| formula | space group | case | expt. | functional | remark | atomic volume [Å³/atom] |
|---|---|---|---|---|---|---|
| Ba3As2P4N8O6 | P-1 | -1.2% uniaxial strain along [001] | - | DFT-r2SCAN | - | 13.6 |
| cesium indium cadmium bromide CsInCdBr6 | P312, #149 | - | - | DFT (LDA) | - | 36.0 |
| sodium scandium hydride NaScH4 | Cmcm, #63 | - | - | PET-MAD-S 1.6+D3(BJ) (machine-learned potential) | doubtful: it relaxed to a cell whose proportions differ from the given one's by over 8% | 10.6 |
| TiSTe | P3m1, #156 | - | - | r2SCAN+rVV10 | - | 23.9 |
| lanthanum tantalum silicide LaTaSi | P4/nmm, #129 | - | - | DFT-PBEsol | - | 22.2 |
| kesterite Cu2ZnGeTe4 | - | biaxially strained by +0.5% in the (110) plane | - | DFT-PBEsol | - | 26.7 |
| Ba5Bi2OS | P4/mmm, #123 | - | - | DFT-PBEsol | - | 36.0 |
| titanium zirconium vanadium germanide Ti2ZrVGe2 | P-4m2, #115 | - | - | HSE12s+SOC | - | 16.7 |
| barium iridium nickel oxide Ba2IrNiO6 | Fm-3m, #225 | - | - | DFT-HSE06 | - | 13.0 |
| YCo2P2 | I4/mmm | - | - | PET-OMat-S (machine-learned potential) | - | 13.8 |
| dhcp Pd | - | +0.8% strain applied along the [11-20] axis | unstrained Pd (Fm-3m): volume = 14.75 Å³/atom (diffraction) | DFT-HSE06 | - | 14.8 |
| ordered Rb0.5Na2.5P | P3m1, #156 | - | - | DFT-r2SCAN | - | 27.0 |
| ordered CdAs0.75P1.25 | P2, #3 | - | - | DFT (LDA) | - | 21.9 |
| NaLiSO4 | I-4, #82 | - | NaLiSO4 (P31c): volume = 11.83 Å³/atom (296 K, diffraction) | SCAN0 | - | 13.1 |
| SrPdZn2 | R3m | - | - | DFT-PBEsol | - | 21.9 |
| rubidium gold iodide Rb3Au2I | Immm, #71 | - | - | MS1 | - | 48.0 |
| Ti4Cd | Fmmm | - | - | DFT-r2SCAN | - | 17.8 |
| calcium gallium aluminum sulfide CaGaAlS4 | P4/nbm, #125 | - | - | DFT-PBEsol | - | 21.3 |
| SrLa2HfO6 | R-3 | - | - | DFT-r2SCAN | - | 15.9 |
| Sr-Pd-Al compound SrPd2Al3 | P6/mmm, #191 | - | - | DFT-PBEsol | - | 18.5 |
| Rh-Ir-Al compound Rh3IrAl4 | P4/mmm, #123 | - | - | DFT-HSE06 | - | 13.1 |
| Ba4ClF7 | Pm, #6 | - | - | BLYP+D3 | - | 21.2 |
| ruthenium germanide Ru2Ge | P-62m, #189 | - | - | DFT-PBEsol | - | 14.1 |
| hcp Au | P63/mmc | +1% uniaxial strain along [11-20] | unstrained Au (P63/mmc): volume = 17.77 Å³/atom (diffraction) | HSE12s | - | 17.7 |
| Ti-Pd-Zn compound TiPdZn2 | Imm2, #44 | - | - | DFT-r2SCAN | - | 14.5 |
| LiNbO3-type ZnSnO3 | R3c, #161 | - | - | B1WC | - | 11.1 |
| ordered Sn0.25Ge0.625Si0.125 | P3m1, #156 | +1.5% strain applied along the [0001] axis | - | DFT-PBEsol | - | 25.6 |
| YMoN3 | Cmcm | - | - | DFT-r2SCAN | - | 13.5 |
| calcium lead telluride CaPbTe2 | Cmmm, #65 | - | - | DFT-r2SCAN | - | 33.8 |
| VWGe4 | C2/m | - | - | DFT-PBEsol | - | 14.6 |
| Y3GeTeSe | C2, #5 | - | - | mBEEF | - | 26.5 |
| magnesium yttrium nitride Mg2YN | R-3m, #166 | - | - | DFT-PBEsol | - | 18.7 |